Compound  Space group  Case  Functional  Remark  Result  measured
In2Se2BrI  Cm  on the lattice of In2Te2BrI  HSE06+D3  without LO-TO splitting  top optical phonon 251 cm⁻¹  -
Mo2SrBaO8  Pm  -  PET-OMAD-S (machine-learned potential)  without LO-TO splitting  top optical phonon 901 cm⁻¹  Mo2SrBaO8 (alloy, I41/a): highest zone-centre phonon 892 cm⁻¹ (FT-Raman)
CsCO3  R-3c  -  DFT (r2SCAN)  doubtful: two programs disagree under PBEsol  lattice constant c 22.57 Å  -
Ga4InIrY  P4/mmm  -  HSE03+SOC  doubtful: differences from other cells or methods may come from unequal k-meshes, smearings or other settings  density of states within about 0.2 eV of the Fermi level 0.273 states/eV per atom  -
ZnMgSr2  R3m  -  hybrid DFT (HSE06)  -  density of states within about 0.2 eV of the Fermi level 0.853 states/eV per atom; mean Fermi velocity 4.471 10⁵ m/s  -
GaBNP  Pmc21  -3.6% uniaxial strain along [100], other dimensions held  hybrid DFT (HSE06)  -  calculated smallest direct gap 1.478 eV  -
BaSr3Cd4In4  Pm  -  PET-OMat-S (machine-learned potential)  -  shear modulus (Hill average) 15.84 GPa; Young's modulus (Hill average) 40.68 GPa; Poisson's ratio (Hill average) 0.284; longitudinal speed of sound in a polycrystal 3.001 km/s; transverse speed of sound in a polycrystal 1.648 km/s; elastic Debye temperature 174.0 K  -
SiNH6F  R3m  -  rVV10  -  lowest optical phonon at the zone centre (negative if imaginary) -219.3 cm⁻¹  -
SnHgCs2S4  C2  -  DFT-PBEsol  doubtful: two programs disagree under PBEsol  hole mass (harmonic mean over directions) 1.874 m_e  -
Al3CoTi2  R-3m  at 8 GPa  optB88-vdW  -  density of states within about 0.2 eV of the Fermi level 0.986 states/eV per atom  -
ScIn2GaN4  Pmm2  -  hybrid DFT (HSE06)  -  calculated band gap 1.33 eV  -
Zn2MgS3  I-4m2  -  B1WC  -  calculated band gap 3.48 eV  -
ilmenite-type NiMnO3  -  -  DFT (r2SCAN)  -  volume 9.3 Å³ per atom  -
LiInCaS3  C2/m  -  DFT-PBEsol  -  shear modulus (Hill average) 34.16 GPa; Young's modulus (Hill average) 86.70 GPa; Poisson's ratio (Hill average) 0.269; longitudinal speed of sound in a polycrystal 5.450 km/s; transverse speed of sound in a polycrystal 3.063 km/s  -
InBPAs  Pmm2  -  DFT-PBEsol  -  transverse speed of sound in a polycrystal 2.887 km/s; elastic Debye temperature 361.5 K  -
KCuTe  P-6m2  -  DFT (LDA)  -  energy of formation -0.55 eV per atom  -
Mo4N3  I4/mmm  -  HISS  -  lowest optical phonon at the zone centre (negative if imaginary) -355.4 cm⁻¹  -
Sn2Ni  Fm-3m  -  PBEsol+DMFT  -  largest lasting moment of a d shell in the paramagnet 0.038 μB; largest instantaneous moment of a d shell 0.954 μB; mass enhancement of the quasiparticles 1.135  -
ZnCd2CaTe4  R3m  -  BEEF-vdW  -  mean electron mass 0.11 electron masses  -
Hg5SnSe5Te  P3m1  -  DFT (r2SCAN)  -  density 9.125 g/cm³; mean distance to the nearest neighbour 2.868 Å; lattice constant a 4.129 Å; lattice constant c 20.26 Å; mean distance from the Hg site to its first shell of neighbours 2.924 Å  -
AuIrSc4  P4/mmm  on the lattice of Ti4IrAu  DFT-PBEsol  without LO-TO splitting  top optical phonon 350 cm⁻¹  -
GaZrSc2C  P4/mmm  -  BEEF-vdW  without LO-TO splitting  top optical phonon 569 cm⁻¹  -
Cd2Zn2SeTe3  Amm2  -  TASK  -  hole mass (harmonic mean over directions) 0.284 m_e  -
Zn3Hg2Se4Te  R3m  at 2 GPa  DFT-PBEsol  -  volume 25.1 Å³ per atom  -
Cu2TiMg  Fm-3m  -  TM  -  energy of formation -0.05 eV per atom  -
AuAgRb2Te2  P-6m2  -  MACE-MPA-0 (machine-learned potential)  -  lowest optical phonon at the zone centre (negative if imaginary) 26.76 cm⁻¹  -
AuCuTe2  P3m1  -  DFT (LDA)  -  volume 25.7 Å³ per atom  -
CuReV2As2  Imma  -  DFT (r2SCAN)  -  density of states within about 0.4 eV of the Fermi level 0.486 states/eV per atom; highest zone-centre vibration of the computed cell 327.0 cm⁻¹  -
AuZrGe2  P4/nmm  -  DFT (LDA)  -  energy of formation -0.53 eV per atom  -
NaRb2P  P63/mmc  -0.75% biaxial strain in the (0001) plane  DFT (LDA)  -  lowest optical phonon at the zone centre (negative if imaginary) 53.58 cm⁻¹  -
alpha-beryllium oxide  -  -1.5% uniaxial strain along [0001]  WC  -  calculated band gap 7.43 eV  unstrained BeO (wurtzite, P63mc): band gap 10.6 eV
Ca4H5F3  P-43m  -  DFT (LDA)  -  longitudinal speed of sound in a polycrystal 7.012 km/s; transverse speed of sound in a polycrystal 4.050 km/s; elastic Debye temperature 577.6 K  -